BaCaSn (Pnma), temperature: 900, bands: hse06, carriers: electrons, doping: 19 | strained cells' stresses (r2SCAN) | P-wave modulus M as provided to AMSET: 56 GPa
Er₄Ni₃Si (Pmm2) | DFT (r2SCAN) | room-temperature resistivity: 52.0 micro-ohm cm
kesterite-type copper zinc germanium sulfide | hybrid DFT (HSE06) | calculated smallest direct gap: 2.00 eV | crystallographic density Dx: 4.31 g/cm³ | energy above the convex hull of competing phases: -19 meV per atom; vs observed: band gap 2.25 eV (single crystal, spectroscopic ellipsometry at room temperature); Cu2ZnGeS4 (orthorhombic wurtz-stannite, Pmn21): density 4.35 g/cm³ (calculated from X-ray cell)
InGeSe₃ (0001) surface (P3̄1m) | DFT (r2SCAN) | surface energy per unit area: 0.03 J/m²
ordered MgSe₀.₅S₀.₅ (120) surface (Pna2₁) | DFT (r2SCAN) | surface energy per unit area: 0.56 J/m²
Sc₃AlO₆ (R3̄), temperature: 300 | Boltzmann equation in PET-MAD, on a structure that the potential relaxed and DFT didn't | relative weight of the Wigner coherence term in κ_lat at room temperature (BTE with an ML interatomic potential): 4.99 % | four-phonon scattering fraction for heat-carrying phonons at room temperature (BTE, MLIP): 2.7 % | Λ50 at room temperature (phonon BTE, MLIP): 51.0 nm | phonon thermal conductivity along a at room temperature from the BTE with MLIP force constants: 16.65 W/mK | b-axis lattice thermal conductivity at room temperature (machine-learned interatomic potential, phonon BTE): 16.65 W/mK | c-axis lattice thermal conductivity at room temperature from the Boltzmann transport equation with a machine-learned potential: 14.77 W/mK
monoclinic UFeGe (P2₁/m) | DFT (r2SCAN) | energy width of the hyperbolic regime: 0.00 eV | C*: 4 | lightness in CIE L*a*b* colour space: 77 | a* value: 0.00 | b*: 4 | lowest principal plasma energy: 0.78 eV
Ba₂TaNb₄O₉ (P4/mmm) | r2SCAN, from the optical spectrum | plasma frequency ωp of the free electrons: 3.05 eV